First-principles data

When tetragonal Nb3MoRu2 (#123) (+2% biaxial strain parallel to (001)) is calculated with HSE06, the calculated band-gap energy is 0.00 eV.
We ran TPSS on tetragonal Au3In4Sn (#99) and found that its calculated band-gap energy is 0.00 eV.
When monoclinic NiWO4 (spin-parallel state) is calculated with r2SCAN, the maximum spin magnetic moment on a single atom is 1.645 Bohr magnetons. In experiments on NiWO4 (P2/c), the ordered moment is 2.25 μB (single crystal, for Ni, single-crystal neutron diffraction).
We ran HSE12 on cubic Rb2MgHgF6 (#225) and found that its atomic volume is 15.9 A^3/atom.
We ran WC on tetragonal Zr3Ir2Cu (#123) and found that its electronic DOS in a window of about ±0.2 eV centered on the Fermi energy is 0.704 states/eV per atom.
When tetragonal Ba2ZrSnO6 (#123) is calculated with HSE06, the calculated band-gap energy is 5.10 eV. Experimentally, BaZr0.5Sn0.5O3 (alloy, Pm-3m) has a band gap of 4.2 eV (UV-vis diffuse reflectance at room temperature).
When tetragonal CeNi2P2 (#139) (+1.6% biaxial strain parallel to (100)) is calculated with r2SCAN, the atomic volume is 14.7 A^3/atom.
We ran r2SCAN on tetragonal CsLaPb2O6 (#123) and found that its calculated band-gap energy is 0.00 eV.
We ran TASK on tetragonal AgAlGeS4 (#82) (remark: doubtful) and found that its electron effective mass is 1.42 m₀.
We ran HSE06 on double perovskite LiLa2TaO6 (remark: doubtful) and found that its mh* (harmonic average over directions) is 2.257 m₀.
When LaMnOTe2 (C2/m) is calculated with PBEsol, the a-axis lattice constant is 12.00 Å, the lattice constant b is 4.053 Å, the c lattice constant is 8.992 Å, the density ρ is 7.062 g cm⁻³, the mean NN distance is 2.447 Å and the cell angle beta (conventional cell) is 90.29 degrees.
When LaAgGa (P63/mmc) is calculated with PBEsol, the bulk modulus is 61 GPa.
When triclinic C12H10Cl2ZnN2O4 (#2) (+1.5% strain applied along the [100] axis) is calculated with PET-MAD-S 1.6+D3(BJ) (machine-learned potential), the atomic volume is 10.4 A^3/atom.
When tetragonal CsHBr2 (#140) (under +2.25% shear between [110] and [001]) is calculated with HSE06+BSE, the Eb^exc of the direct-exciton ground state is 0.842 eV and the n(589 nm) with excitonic effects is 1.853.
We ran rev-vdW-DF2 on orthorhombic Cl (#64) (at a pressure of 1.5 GPa) and found that its min. optical phonon freq. at Γ (imag. as negative) is 53.53 cm⁻¹.
When tetragonal Ca6CTeCl6 (#123) is calculated with r2SCAN, the spectral reflectance at 589 nm is 13.42 %, the RI at 589 nm is 2.080, the k (589 nm) is 0.351, the RI at 193 nm is 1.956 and the k (193 nm) is 0.756.
When tetragonal HfTa2Fe3 (#123) (in the NbTa2Fe3 lattice) is calculated with r2SCAN, the transverse wave speed cT in a polycrystalline solid is 2.581 km/s and the Debye temperature from elastic constants is 353.0 K.
When rhombohedral Pd4In3 (#148) is calculated with HSE06, the atomic volume is 17.2 A^3/atom.
When monoclinic Co3AgCu4 (#8) is calculated with r2SCAN, the atomic volume is 12.1 A^3/atom.
We ran CHGNet 0.3.0 (machine-learned potential) on CdGeP2 chalcopyrite (+1.5% biaxial strain parallel to (001)) and found that its ΔE vs. the undeformed cell is 0.685 meV atom⁻¹ and its direction-averaged in-plane stress σip (positive for tension) is 0.282 GPa.
When tetragonal HfPdHg2 (#123) is calculated with MS-PBEl, the calculated band-gap energy is 0.00 eV.
When cubic NaAg3HfTe4 (#215) (+1.6% strain applied along the [001] axis) is calculated with PBEsol, the calculated lowest direct bandgap is 1.977 eV.
When orthorhombic C8H10 (#61) (-3% biaxial strain parallel to (100)) is calculated with HSEsol, the calculated band-gap energy is 6.89 eV.
When monoclinic Sr2ZrIrO6 (#12) (at a pressure of 4 GPa) is calculated with PBEsol, the electronic DOS in a window of about ±0.2 eV centered on the Fermi energy is 0.495 states/eV per atom, the degree of spin polarisation around EF is -23.03 % and the maximum spin magnetic moment on a single atom is 0.315 Bohr magnetons.
We ran EAM (force field) on rhombohedral FePd (#166) (remark: without LO-TO splitting) and found that its highest optical phonon frequency at Γ is 245 cm⁻¹.
When rhombohedral RhFeNi2O6 (#146) (ordered, space group R3, 100% unlike pairs) is calculated with vdW-DF2, the magnetization M is 0.30 Bohr magnetons per atom.
We ran LDA on Ta3Nb2CrC6 (P3m1) (-4.5% uniaxial strain along [1-100]) and found that its magnetization M is 0.11 Bohr magnetons per atom.
We ran PBEsol on orthorhombic PbHg3Se3Te (#25) and found that its calculated lowest direct bandgap is 0.885 eV.
When orthorhombic Sr3SiSe (#74) is calculated with PBEsol (remark: doubtful: the gap is so narrow that the bands may be inverted), the electron effective mass is 0.17 m₀.
When hexagonal Y3Ni2Ag3 (#189) is calculated with LDA, the electronic DOS in a window of about ±0.2 eV centered on the Fermi energy is 0.717 states/eV per atom.
When Y6As2SbBi3 (C2/m) (-1.5% uniaxial strain along [100]) is calculated with PBEsol, the atomic volume is 27.4 A^3/atom.
We ran r2SCAN on trigonal Ca3HfTiMnO9 (#156) and found that its density ρ is 5.148 g cm⁻³, its mean NN distance is 2.038 Å, its a-axis lattice constant is 5.470 Å, its c lattice constant is 6.790 Å and its average distance from the Ca site to its 12 nearest neighbors is 2.751 Å.